First-principles data

1. HeTi4Ni6Si2 [Cm, no. 8], nonmagnetic calculation: r²SCAN mean atomic volume 11.9 A^3/atom
2. Bi2Sn3Te6 [R-3m, no. 166], (0001) surface: the study of adsorption in HSE06 (starting from r²SCAN's structures) (remark: at this coverage) adsorption energy E_ads of H at the HSE06 level 1.22 eV
3. Ba2LaNbO6 [C2/m]: r²SCAN+rVV10 bulk modulus K 133 GPa
4. Ag2ZnIn2S5 [Cm]: r²SCAN net magnetization 0.00 μ_B/atom
5. Ca2Mn3O8 [C2/m, no. 12], (31-1) surface: band alignment (HSE06, as a correction to r²SCAN) conduction-band discontinuity ΔEC with respect to InP (HSE06 hybrid functional) 0.38 eV, hole barrier height Φh from InP (HSE06) 1.76 eV, lower of the electron and hole barriers from InP (HSE06, most stable facet) 0.38 eV
6. c-Zr3N4 [I-43d, no. 220], (211) surface: r²SCAN (remark: may be polar) γ_surf 2.08 J m-2
7. IrPdB [Fdd2, no. 43]: r²SCAN mean atomic volume 12.4 A^3/atom; vs measured: volume 12.26 Å³/atom (diffraction)
8. Pd3SnP16F48 [R3m, no. 160]: HSE06 theoretical Eg^dir 1.64 eV, theoretical electronic band gap Eg with SOC included 1.43 eV